Crystal & Symmetry & Case & Functional & Remark & Result & measured \\
\hline
NbW₃Se₈ & P6̄m2, no. 187 & +3% biaxial strain in the (0001) plane, other dimensions held & LAK & - & electronic DOS in a window of about ±0.4 eV centered on the Fermi energy 0.216 states/eV per atom & - \\
CdNiS₂ & Fd3̄m, no. 227 & - & DFT-LDA & - & crystal density 6.350 g/cm3; mean nearest-neighbour distance 2.418 angstrom; lattice parameter a 9.947 angstrom; avg. NN distance at the Cd site (6 neighbors) 2.655 angstrom & - \\
WSTe & R3m & -0.5% biaxial strain in the (0001) plane & PET-OMat-S+D3(BJ) (machine-learned potential) & - & volume per atom 20.5 Å³/atom & - \\
ordered Ti₀.₅Zr₀.₅S₂ & P3̄m1, no. 164 & -1.2% biaxial strain in the (0001) plane & PBE+D3(BJ) & - & energy difference ΔE with respect to the unstrained lattice 3.650 meV/atom; mean in-plane stress σ_∥ (positive = tensile) -2.101 GPa & - \\
Ni₂NF & P4̄m2, no. 115 & - & revTPSS & - & mean magnitude of the group velocity on the Fermi surface 1.759 10⁵ m/s & - \\
CdAl₄ & R3̄m, no. 166 & -1% uniaxial strain along [11-20] & DFT (PBE) & - & theoretical band gap 0.00 eV & - \\
LuPdGe & P6₃mc, no. 186 & - & DFT (PBE) & - & crystal density 10.18 g/cm3; mean nearest-neighbour distance 2.689 angstrom; lattice parameter a 4.379 angstrom; lattice parameter c 6.955 angstrom; avg. NN distance at the Pd site (7 neighbors) 2.788 angstrom & - \\
GeScBiTe₄ & I4̄m2, no. 119 & +1% uniaxial strain along [001] & DFT-LDA & - & theoretical band gap 0.00 eV & - \\
ScAlBN₃ & P3m1, no. 156 & - & r2SCAN+rVV10 & - & volume per atom 10.2 Å³/atom & - \\
RuSi₂ & Fm3̄m, no. 225 & on the lattice of CoSi2 & DFT (PBE) & - & lowest ω_opt(Γ) (< 0 if imaginary) 379.4 1/cm & - \\
BaSrZr₂O₆ & Amm2, no. 38 & -0.5% biaxial strain in the (001) plane & DFT (PBEsol) & - & theoretical band gap 3.20 eV & - \\
perovskite BaSnO₃ & - & - & optB88-vdW & - & formation energy per atom -2.56 eV per atom & - \\
MgZn₂O₃ & P3m1, no. 156 & - & mBJ & - & theoretical band gap 3.05 eV & MgZn2O3 (alloy, P63mc): band gap 3.99 eV (film, optical transmission) \\
Ge₄SSe₂Te & Pm, no. 6 & - & GLLB-SC & - & m_e* 0.27 mₑ & - \\
NaCaAsO₄ & Pnma, no. 62 & +4.5% biaxial strain in the (001) plane & DFT (PBE) & - & volume per atom 15.7 Å³/atom & unstrained NaCaAsO4 (Pnma): volume 14.32 Å³/atom (173 K, diffraction) \\
ordered CdI₁.₅Cl₀.₅ & R3̄m, no. 166 & -0.8% biaxial strain in the (0001) plane & PBE+D3(BJ) & - & volume per atom 33.2 Å³/atom & - \\
FeCo7 & Fmmm & - & EAM (force field) & - & bulk modulus K 170 GPa & - \\
KNaCl2 & P-3m1 & +1.5% biaxial strain in the (0001) plane, other dimensions held & PET-OMat-S (machine-learned potential) & - & energy difference ΔE with respect to the unstrained lattice 1.685 meV/atom; mean in-plane stress σ_∥ (positive = tensile) 0.629 GPa & - \\
SrCaPt10 & P6/mmm & - & r2SCAN meta-GGA & - & volume per atom 18.4 Å³/atom & - \\
Cu₄SiCS₆ & C2, no. 5 & - & PET-OMat-S+D3(BJ) (machine-learned potential) & - & formation energy per atom -0.15 eV per atom & - \\
ordered In₀.₅Al₀.₅P & P6̄m2, no. 187 & - & RPBE & - & bulk modulus K 60 GPa & - \\
mu-Nb₇Co₆ & - & +1.5% biaxial strain in the (0001) plane & DFT (PBE) & - & out-of-plane strain normal to (0001) -1.162 % & - \\
rhombohedral BaTiO₃ & - & +1.6% uniaxial strain along [0001] & r2SCANh & - & theoretical minimum direct band gap 4.020 eV & unstrained BaTiO3 (tetragonal, P4mm): smallest direct gap 3.05 eV (single crystal, 298 K, from k^2 extrapolation, optical absorption edge) \\
In₄Te₂SeS & P3m1, no. 156 & - & r2SCAN+D3(BJ) & - & lowest ω_opt(Γ) (< 0 if imaginary) 16.90 1/cm & - \\
hexagonal ZnSe & - & +0.5% uniaxial strain along [0001] & PET-OMAD-S (machine-learned potential) & - & volume per atom 22.4 Å³/atom & unstrained ZnSe (P63mc): volume 22.39 Å³/atom (diffraction) \\
TiPdAgIn & F4̄3m, no. 216 & - & DFT (PBEsol) & - & electronic DOS in a window of about ±0.2 eV centered on the Fermi energy 0.599 states/eV per atom; mean magnitude of the group velocity on the Fermi surface 3.140 10⁵ m/s & - \\
TiCoAl₄ & R3̄m, no. 166 & - & PET-OMat-S (machine-learned potential) & - & elastic stiffness constant C11 69.84 GPa; elastic stiffness constant C12 84.74 GPa; elastic stiffness constant C13 84.54 GPa; elastic stiffness constant C33 140.6 GPa; elastic stiffness constant C44 81.54 GPa & - \\
ZrBr₄ & P2/c, no. 13 & +3% biaxial strain in the (001) plane & GLLB-SC & doubtful & hole eff. mass (directional harmonic avg.) 1.753 mₑ & - \\
Pb2Ag2CTe & P-6m2 & - & DFT (PBEsol) & - & electronic DOS in a window of about ±0.2 eV centered on the Fermi energy 0.286 states/eV per atom & - \\
ordered Sn₀.₁₂₅Si₀.₈₇₅C & P3m1, no. 156 & +4.5% shear strain between [11-20] and [0001] & MACE-MPA-0 (machine-learned potential) & - & energy difference ΔE with respect to the unstrained lattice 8.067 meV/atom; τ 5.094 GPa & - \\
Co₃NiSi₈ & Cmmm, no. 65 & +1.5% uniaxial strain along [100] & revPBE & - & electronic DOS in a window of about ±0.4 eV centered on the Fermi energy 0.272 states/eV per atom & - \\
rock-salt LaTe & Fm-3m & - & DFT (PBE) & - & lattice parameter a 6.484 angstrom; crystal density 6.494 g/cm3; mean nearest-neighbour distance 3.242 angstrom & a = 6.429 Å (NaCl type), density 6.68 g/cm³ (cubic, theoretical density) \\